DFT results

When MgOs$_{2}$O$_{6}$ (R3) is calculated with DFT-HSE06, the theoretical least direct gap is 1.97 eV, the density is 8.30 g/cm³ and the energy above competing phases is 110 meV/atom.

We ran DFT-r2SCAN on Sr$_{2}$Al$_{2}$O$_{5}$ (Cc) and found that its theoretical least direct gap is 4.42 eV.

We ran r²SCAN+U on NaMnO$_{2}$ (I-42d) and found that its theoretical least direct gap is 1.43 eV.

We ran DFT-HSE06 on In$_{4}$C$_{3}$PH$_{11}$F$_{12}$ (Cm) and found that its theoretical least direct gap is 2.36 eV and its theoretical band gap with spin-orbit coupling is 2.27 eV.

When PdSiS$_{3}$ (Pbam) is calculated with DFT-HSE06, the theoretical least direct gap is 2.62 eV.

When Rb$_{4}$NaGeO$_{3}$(NH)(NH$_{2}$) (P-1) is calculated with DFT-HSE06, the theoretical least direct gap is 3.14 eV.

When Sr$_{2}$YCrO$_{5}$ (P-42$_{1}$m) is calculated with r²SCAN+U, the theoretical least direct gap is 3.05 eV.

We ran DFT-r2SCAN on PoO$_{2}$ (Fm-3m) and found that its theoretical least direct gap is 3.38 eV.

When Rb$_{3}$SeS$_{2}$ (Pbam) is calculated with DFT-HSE06, the theoretical least direct gap is 2.48 eV and the theoretical band gap with spin-orbit coupling is 2.40 eV.

When CuTcN$_{2}$ (P-6m2) is calculated with DFT-r2SCAN, the theoretical least direct gap is 0.60 eV.

We ran DFT-HSE06 on GeSiO$_{4}$ (I-4) and found that its theoretical least direct gap is 6.87 eV.

We ran r²SCAN+U on HfVO$_{3}$ (R3c) and found that its theoretical least direct gap is 2.63 eV.

We ran r²SCAN+U on FeTaO$_{4}$ (I4$_{1}$md) and found that its theoretical least direct gap is 2.60 eV.

When Sr$_{2}$GeTcO$_{6}$ (Fm-3m) is calculated with DFT-HSE06, the theoretical least direct gap is 2.26 eV.

When Mn$_{2}$SnSiO$_{6}$ (P-1) is calculated with r²SCAN+U+rVV10, the theoretical least direct gap is 1.72 eV.

We ran r²SCAN+U on CuMn$_{3}$CrO$_{8}$ (R3m) and found that its theoretical least direct gap is 0.64 eV.

We ran r²SCAN+rVV10 on Y$_{2}$Te$_{2}$S (Fddd) and found that its theoretical least direct gap is 1.14 eV.

We ran DFT-HSE06 on TiGeO$_{4}$ (Cmcm) and found that its theoretical least direct gap is 3.36 eV.

We ran DFT-HSE06 on Ba$_{4}$As$_{2}$Te (P-4) and found that its theoretical least direct gap is 1.66 eV.

When Lu$_{2}$Zn$_{2}$O$_{5}$ (Pc) is calculated with DFT-r2SCAN, the theoretical least direct gap is 2.11 eV.

When FeCN3H6S2 (P21/c) is calculated with DFT-HSE06, the theoretical least direct gap is 3.05 eV.

We ran r²SCAN+U on Hf2GeO6 (P212121) and found that its theoretical least direct gap is 4.88 eV.

When WMo$_{2}$N$_{6}$ (Cmcm) is calculated with DFT-HSE06, the theoretical least direct gap is 1.51 eV.

When W$_{2}$SiO$_{6}$ (Cm) is calculated with r²SCAN+rVV10, the theoretical least direct gap is 1.09 eV.

We ran DFT-HSE06 on Zn$_{11}$P$_{6}$S$_{2}$ (I-43m) and found that its theoretical least direct gap is 1.58 eV.

When PrH$_{3}$ (Pnnm) is calculated with DFT-r2SCAN (remark: 4f levels left out), the theoretical least direct gap is 1.57 eV.

When Ba$_{2}$Sr$_{2}$BeO$_{5}$ (I-42m) is calculated with DFT-r2SCAN, the theoretical least direct gap is 2.26 eV.

We ran DFT-HSE06 on AgUO$_{4}$ (Cmmm) and found that its theoretical least direct gap is 1.79 eV.

We ran DFT-HSE06 on Zn2BeIn4Te9 (C2) and found that its theoretical least direct gap is 1.70 eV.

As measured, BaIn2O4 (monoclinic, P21/c) has a band gap of 2.8 eV (powder, diffuse reflectance). We ran DFT-r2SCAN on BaIn$_{2}$O$_{4}$ (Fd-3m) and found that its theoretical least direct gap is 2.36 eV.

When Zn$_{3}$(PO$_{4}$)$_{2}$ (Cmce) is calculated with DFT-HSE06, the theoretical least direct gap is 5.25 eV.

As measured, Mn2GeO4 (Pnma) has a density of 4.79 g/cm³ (α, olivine type, X-ray density). When olivine Mn$_{2}$GeO$_{4}$ is calculated with DFT-HSE06, the theoretical least direct gap is 2.90 eV, the theoretical band gap with spin-orbit coupling is 2.90 eV, the density is 4.79 g/cm³ and the energy above competing phases is -19 meV/atom.